{"formula": "monoclinic In₄Ga₃As₇", "sg": "Cm", "case": "Hg-on-Ga substitution (HgGa) (site 3 of 3), 1 in 9", "xc": "DFT (PBEsol)", "a-axis length [angstrom]": 7.264, "length of lattice vector b [angstrom]": 4.191, "cell parameter along the c axis [angstrom]": 24.04, "average distance from the dopant site to its 4 nearest neighbors [angstrom]": 2.632, "change in cell volume per atom [%]": 0.678}
{"formula": "cubic ZrHg₃", "sg": "Pm3̄m", "xc": "DFT (PBEsol)", "a-axis length [angstrom]": 4.369, "experiment": "a = 4.365 Å (X-ray powder diffraction)"}
{"formula": "orthorhombic HfSnO₄", "sg": "Cmmm", "case": "Cl-on-O substitution (ClO) (next to 2 Hf and 1 Sn), 1 in 16", "xc": "DFT (PBE)", "a-axis length [angstrom]": 7.162, "length of lattice vector b [angstrom]": 6.871, "cell parameter along the c axis [angstrom]": 3.290, "average distance from the dopant site to its 3 nearest neighbors [angstrom]": 2.529, "change in cell volume per atom [%]": 6.364}
{"formula": "monoclinic PdBr₂", "sg": "C2/c", "xc": "PBE+D3(BJ)", "a-axis length [angstrom]": 12.68, "length of lattice vector b [angstrom]": 3.941, "cell parameter along the c axis [angstrom]": 6.563, "lattice angle β of the conventional cell [°]": 101.5, "experiment": "b = 3.96 Å (X-ray diffraction, on the paper's own axes)"}
{"formula": "hexagonal HgCdS₂", "sg": "P6₃mc", "xc": "DFT (PBEsol)", "a-axis length [angstrom]": 4.148, "cell parameter along the c axis [angstrom]": 13.51, "density [g/cm³]": 6.221, "avg. NN distance r_NN [angstrom]": 2.534, "min. internuclear distance [angstrom]": 2.529}
{"formula": "hexagonal H₄PF", "sg": "P6₃mc", "case": "S-on-F substitution (SF), 1 in 6", "xc": "DFT (PBEsol)", "a-axis length [angstrom]": 5.851, "cell parameter along the c axis [angstrom]": 9.425, "d_avg (doped site to nearest atom) [angstrom]": 1.388, "change in cell volume per atom [%]": 5.346}
{"formula": "W2MoGe2Si4", "sg": "Fmm2", "xc": "r2SCAN meta-GGA", "a-axis length [angstrom]": 4.597, "length of lattice vector b [angstrom]": 7.931, "cell parameter along the c axis [angstrom]": 13.78, "density [g/cm³]": 9.537, "avg. NN distance r_NN [angstrom]": 2.599, "min. internuclear distance [angstrom]": 2.578}
{"formula": "rhombohedral MoAl₅", "sg": "R3̄c", "xc": "DFT (PBE)", "a-axis length [angstrom]": 4.950, "cell parameter along the c axis [angstrom]": 26.31, "experiment": "a = 4.951, c = 26.23 Å (diffraction)"}